Calculated properties

Calculations on TiMnSe8 (P422, tetragonal) with mTASK yield a density of states within about 0.2 eV of the Fermi energy of 0.158 states/eV per atom.

With r2SCAN+D3(BJ), we obtain for C8H6N2O2S4 (P-1, triclinic) (at 2 GPa) a V/N of 11.0 Å^3/atom. In the lab, C8H6N2O2S4 (P-1) at ambient pressure shows a volume of 12.81 Å³/atom (298 K, diffraction).

With OFR2, we obtain for Ta2CrOs (P4/mmm, tetragonal) a density of states within about 0.2 eV of the Fermi energy of 0.332 states/eV per atom and a mean Fermi speed of 3.949 10⁵ m/s.

With DFT-HSE06, we obtain for SrAg3Al2 (P6/mmm, hexagonal) (+3% uniaxial strain along [0001]) a calculated electronic band gap of 0.00 eV.

Calculations on Hf6Bi2P (P-62m, hexagonal) (on the lattice of Ti6Bi2P) with DFT-PBEsol yield a density of states within about 0.2 eV of the Fermi energy of 0.739 states/eV per atom.

With r2SCAN+rVV10, we obtain for C3H3P7S3 (P-1, triclinic) a V/N of 16.6 Å^3/atom.

With MACE-MPA-0 (machine-learned potential), we obtain for YbRuIn2 (Cmcm, orthorhombic) a lowest optical-branch frequency at the BZ center (negative for an imaginary mode) of 62.59 cm^-1.

With DFT-PBEsol, we obtain for Sb4GaN4As (I-4m2, tetragonal) (on the lattice of In4GaN4As) (remark: doubtful) a density of states within about 0.2 eV of the Fermi energy of 0.474 states/eV per atom.